First-principles data

compound  symmetry  system  experiment  theory  remark  result
Heusler MnNi₂Ge  -  -  -  r2SCAN  -  density of states within about 0.2 eV of the Fermi level 0.519 states/eV per atom; mean Fermi velocity 5.128 10⁵ m/s; spin polarisation near the Fermi level -21.21 %; largest spin moment on one atom 3.716 μB
Ba₂PbSnH₈  #99  -  -  PBE+D3(BJ)  -  formation energy -0.16 eV per atom
platinum dibismuthide (PtBi₂)  #139  +2% biaxial strain in the (001) plane  unstrained PtBi2 (pyrite, Pa-3): density 13.526 g/cm³ (298 K)  PBE+D3(BJ)  -  lattice constant a 3.462 Å; lattice constant c 12.32 Å; density 13.79 g/cm³; mean distance to the nearest neighbour 2.981 Å; shortest distance from Bi to its first shell of neighbours 2.981 Å; longest distance from Bi to its first shell of neighbours 2.981 Å
NaCl-type mercury telluride  -  started as P3121  HgTe (F-43m): volume 33.70 Å³/atom (diffraction)  MACE-MPA-0 (machine-learned potential)  doubtful: the cell's symmetry or starting geometry may have kept it from a lower structure  volume 29.5 Å³ per atom
InSe  -  sheet, +0.75% biaxial strain in its plane  -  PBE  -  mean distance to the nearest neighbour 2.691 Å; height between the outermost atoms 5.344 Å; shortest distance from In to its first shell of neighbours 2.691 Å; longest distance from In to its first shell of neighbours 2.831 Å
scandium aluminate (ScAlO₃)  #194  -  -  r2SCAN  -  formation energy -3.57 eV per atom
Fe₆PtGa  #123  -  -  PET-OMat-S (machine-learned potential)  -  volume 12.5 Å³ per atom
AuIn₂Sn₂  #139  -  -  optB88-vdW  -  volume 26.4 Å³ per atom
Cs2AgInCl6 double perovskite  Fm-3m  -  -  LDA (VWN)  -  computed smallest direct gap 0.774 eV
Cd₂ZnTe₃  #44  +1.5% uniaxial strain along [001]  -  PBEsol  -  volume 32.0 Å³ per atom
Pb₂Ti₂P₃Cl₃  #187  -  -  PBE  -  volume 21.3 Å³ per atom
γ-silicon nitride  #227  -0.8% biaxial strain in the (110) plane  unstrained Si3N4 (γ, spinel, Fd-3m): band gap 5.05 eV  HSE06@PBE  -  computed band gap 4.69 eV